Simulation summary

compound; symmetry; system; lab value; method; remark; result
InAl4P3As2; No. 160; -; -; r²SCAN; -; "lowest optical phonon frequency at Γ (imaginary shown as negative) 50.93 cm-1; mean electronic dielectric constant ε∞ 8.086; mean long-wavelength refractive index 2.844; optical anisotropy Δn (ne − no) 0.021"
3R-MoS2; R3m; +1% uniaxial strain along [0001]; unstrained MoS2 (R3m): volume = 17.61 Å³/atom (diffraction); PET-OMat-S+D3(BJ) (machine-learned potential); -; average volume per atom 17.6 A^3/atom
CaIn2Te4; No. 82; -; -; GGA-PBEsol; -; ε(0) 15.5
NaGaAs; No. 12; -; -; BEEF-vdW; without LO-TO splitting; highest phonon wavenumber at q = 0 (without LO–TO splitting) 242 cm-1
Pd2Ga3; No. 164; -; -; optB88-vdW; "doubtful: the pseudopotential, basis or grid may have caused an error; without LO-TO splitting"; highest phonon wavenumber at q = 0 (without LO–TO splitting) 216 cm-1
AgScIrPt; No. 216; -; -; GGA-PBEsol; without LO-TO splitting; highest phonon wavenumber at q = 0 (without LO–TO splitting) 216 cm-1
ZrSnTe; P4/nmm; -; -; r²SCAN; -; ΔHf -0.79 eV atom⁻¹
AgSn3; P4/mmm; -; -; GGA-PBEsol; doubtful; "c-axis Drude plasma frequency 8.403 eV; c-axis resistivity scaling figure of merit (ρ0λ) 8.352 10⁻¹⁶ Ω m²; speed of sound (shear waves, polycrystal) 0.963 km/s; elastic-constant Debye temperature TD 113.4 K"
Hg3ZnS3Se; No. 6; -; -; mBJ; -; hole effective mass (harmonic mean over directions) 0.345 m0
RhPdCuAl; No. 216; +2% isotropic strain within the (111) plane; -; r²SCAN; -; computed energy band gap 0.00 eV
ordered WSe0.25Te1.75; No. 8; -0.8% [001] uniaxial strain; -; HSE; -; computed energy band gap 1.21 eV
Pb4CdTe5; No. 139; -; -; BLYP; -; average volume per atom 37.2 A^3/atom
LaZnAl; Ima2; -; -; HISS; -; computed energy band gap 0.00 eV
InAl2N3; P3m1; -; -; DFT-LDA; -; computed smallest valence-to-conduction band gap at the same k-point 1.247 eV
Ir2CuZn3; Cmmm; on the lattice of Ir2AuZn3; -; r²SCAN; without LO-TO splitting; highest phonon wavenumber at q = 0 (without LO–TO splitting) 234 cm-1
AgSnGaF6; No. 149; -3% biaxial strain in (11-20), no Poisson relaxation; -; HSE; -; computed energy band gap 3.96 eV